Simulation summary

MgMnO2 (space group R-3m) by GGA-PBEsol (remark: not the ground state) → volume 10.2 Å³/atom
Ta (space group Im$\bar{3}$m), P = 20 GPa by spline MEAM (force field) → volume 16.8 Å³/atom; vs lab value: Ta (Im-3m) at ambient pressure: volume 18.01 Å³/atom (diffraction)
MnFe$_7$ (space group P2/m), ε$_{biax}$ = +1% in the (001) plane by PET-OMat-S (machine-learned potential) → volume 11.4 Å³/atom
CoPtNi$_2$Si$_4$ (space group Pm), ε$_{biax}$ = -2% in the (010) plane by GFN1-xTB (tight binding) (remark: doubtful: it relaxed to a cell whose proportions differ from the given one's by over 8%) → volume 13.8 Å³/atom
SrInGe (space group Pnma), +2% uniaxial strain along [100] by GGA-PBEsol → volume 26.5 Å³/atom
hexagonal Y$_2$O$_3$ (space group P$\bar{3}$m1), ε$_{biax}$ = -2% in the (10$\bar{1}$0) plane by CHGNet 0.3.0 (machine-learned potential) → volume 13.7 Å³/atom; vs lab value: unstrained Y2O3 (Ia-3): volume 14.91 Å³/atom (diffraction)
Cd$_2$ZnTe$_3$ (space group P3m1) by MACE-MPA-0 (machine-learned potential) → volume 34.4 Å³/atom
TaSiC$_2$ (space group P6$_3$mc) by PET-OMAD-S (machine-learned potential) → volume 12.2 Å³/atom
Ta$_2$NbCo$_9$ (space group P4/mmm), ε_[110] = +1.5%, uniaxial by LDA → volume 11.4 Å³/atom
diamond-cubic Si, P = 10 GPa by GGA-PBEsol → volume 18.4 Å³/atom; vs lab value: Si (Fd-3m) at ambient pressure: volume 20.02 Å³/atom (298 K, diffraction)
B$_6$NP$_2$As$_3$ (space group P3m1) by GFN1-xTB (tight binding) → volume 11.6 Å³/atom
Y2Sc2Al3N7 (space group R-3m), +3.6% biaxial strain in the (0001) plane by GGA-PBE → volume 11.8 Å³/atom
Ti$_2$PtPdSi$_4$ (space group Pm), P = 2.5 GPa by MACE-MPA-0 (machine-learned potential) → volume 14.3 Å³/atom
ordered Ta$_{1.5}$Nb$_{0.5}$O$_5$ (space group Pm), ε_[010] = -0.5%, uniaxial by GGA-PBE → volume 14.1 Å³/atom
zinc-blende InSb by GGA-PBEsol → volume 34.7 Å³/atom; vs lab value: volume 34.12 Å³/atom (diffraction)
Co9S8 (space group Fm-3m), +1.5% biaxial strain in the (110) plane by r²SCAN → volume 13.7 Å³/atom; vs lab value: unstrained Co9S8 (Fm-3m): volume 14.39 Å³/atom (diffraction)